{"formula": "In3AlO6", "sg": "R3", "case": "+2.4% biaxial strain in the (10-10) plane", "xc": "DFT (PBE)", "lattice constant c [Å]": 14.61, "mass per unit volume [g/cm³]": 6.302, "average nearest-neighbour interatomic distance [Å]": 2.029, "minimum first-shell distance around O [Å]": 1.930, "longest O–X distance (X = first-shell neighbor) [Å]": 2.389, "relative change in the (10-10) interplanar spacing [%]": -1.857}
{"formula": "Th2N2BrCl", "sg": "P2_1/m", "case": "+3% biaxial strain in the (001) plane, other dimensions held", "xc": "r2SCAN+rVV10", "strain energy E_s [meV per atom]": 18.73, "direction-averaged in-plane stress σ_ip (positive for tension) [GPa]": 4.546}
{"formula": "ZnSiN2", "sg": "R3m", "xc": "DFT (PBEsol)", "hole effective mass m_h* harmonically averaged over directions [m_0]": 0.564}
{"formula": "Na2Mn2TeO6", "sg": "C2/m", "xc": "r2SCAN meta-GGA", "maximum atom-resolved spin moment [μB]": 4.510}
{"formula": "LiTaO3 (lithium metatantalate)", "sg": "Cmcm", "xc": "DFT (PBE)", "volume per atom [Å^3/atom]": 15, "observed": "LiTaO3 (R3c): volume 10.56 Å³/atom (diffraction)"}
{"formula": "Nb3Si", "sg": "I-4", "case": "-1.5% biaxial strain in the (001) plane", "xc": "DFT (PBE)", "computed electronic band gap [eV]": 0.0, "observed": "unstrained Nb3Si (A15, Pm-3n): band gap 0 eV (a metal, no gap)"}
{"formula": "Zn5Hg2CdTe8", "sg": "Pm", "xc": "PET-OMat-S (machine-learned potential)", "volume per atom [Å^3/atom]": 32}
{"formula": "Ni6ZrSi6", "sg": "P6/mmm", "xc": "BLYP", "formation energy per atom [eV per atom]": -0.3}
{"formula": "FeVC", "sg": "P3m1", "xc": "SevenNet-0 (machine-learned potential)", "formation energy per atom [eV per atom]": -0.3}
{"formula": "Ta2O5", "sg": "Cmmm", "xc": "DFT (PBE)", "longest Ta–X distance (X = first-shell neighbor) [Å]": 2.227}
{"formula": "MoWCr2N4", "sg": "P3m1", "case": "+1.6% biaxial strain in the (0001) plane", "xc": "PET-OMAD-S (machine-learned potential)", "volume per atom [Å^3/atom]": 9}
{"formula": "In2CS", "sg": "P3m1", "case": "+2% biaxial strain in the (0001) plane", "xc": "DFT (PBEsol)", "remark": "without LO-TO splitting", "maximum zone-center phonon frequency (no LO-TO splitting) [cm^-1]": 525}
{"formula": "GaSe (gallium(II) selenide)", "case": "two-dimensional structure, on the lattice of GaTe", "xc": "PBE+D3(BJ)", "E_vac − E_CBM [eV]": 5.3}
{"formula": "FeMgO2", "sg": "R-3m", "xc": "SCAN", "remark": "doubtful: it includes the strain energy of another functional's geometry", "formation energy per atom [eV per atom]": -2.2}
{"formula": "CrSe (chromium monoselenide)", "sg": "P6_3/mmc", "xc": "DFT-LDA", "remark": "not the ground state", "electronic density of states near the Fermi level (within about 0.2 eV) [states/eV per atom]": 0.822, "Fermi-surface average of v_F [10⁵ m/s]": 3.082, "spin polarization P close to the Fermi level [%]": 27.60, "maximum atom-resolved spin moment [μB]": 2.768, "observed": "ordered moment 2.9 μB (powder, for Cr, in the basal plane, neutron diffraction)"}
{"formula": "Bi2Mg2Ba", "sg": "P-3m1", "case": "+1.2% uniaxial strain along [0001]", "xc": "PET-OMat-S (machine-learned potential)", "lowest optical phonon frequency at Γ (imaginary shown as negative) [cm^-1]": 46.84}